Computed values

Mg4TiN4 (Cmcm) was studied in r2SCAN, where its bulk elastic modulus equals 138 GPa.
Within derived from a search for surface states (r²SCAN), Pb6GeO8 (No. 216) is found to have a semi-local surface gap normalised to the bulk value, E_g,surf/E_g,bulk of 95 %.
Y3GaO6 (No. 36) was studied in HSE06 with spin-orbit coupling where it matters, over all directions, where its electron effective mass equals 0.48 m₀.
Within r2SCAN, the (112) surface of TaPd6Zn (P4/mmm) is found to have a surface energy γ of 1.75 J/m2.
Within HSE06, LaGaO3 (lanthanum gallate) (No. 74) is found to have a formation enthalpy of -2.80 eV atom⁻¹.
Within r2SCAN, a (301)-oriented surface of Li2Ag6Al (No. 136) is found to have a surface energy γ of 0.92 J/m2.
Within HSE06, ScInS3 (No. 141) is found to have a computed smallest direct band-gap energy E_g,dir of 2.43 eV and a computed band-gap energy (incl. SOC) of 2.40 eV.
Experiment gives HfPtSi (Pnma) a volume of 15.91 Å³/atom (diffraction). Within PBEsol, HfPtSi (Pnma) is found to have a cell volume per atom of 15.8 Å³/atom.
Ga7AlAs8 (F-43m) was studied in HSE06, where its net magnetization equals 0.00 μ_B/atom.
Experimentally, Cs2Sn2O3 (Pnma) has a volume of 26.63 Å³/atom (diffraction). Cs2Sn2O3 (No. 62) was studied in r2SCAN, where its cell volume per atom equals 27.8 Å³/atom.
Within HSE06, GdNiO2 (No. 12) is found to have a computed energy band gap of 2.72 eV.
In24OsAs7Te24 (No. 8) was studied in r²SCAN+rVV10, where its cell volume per atom equals 33.5 Å³/atom.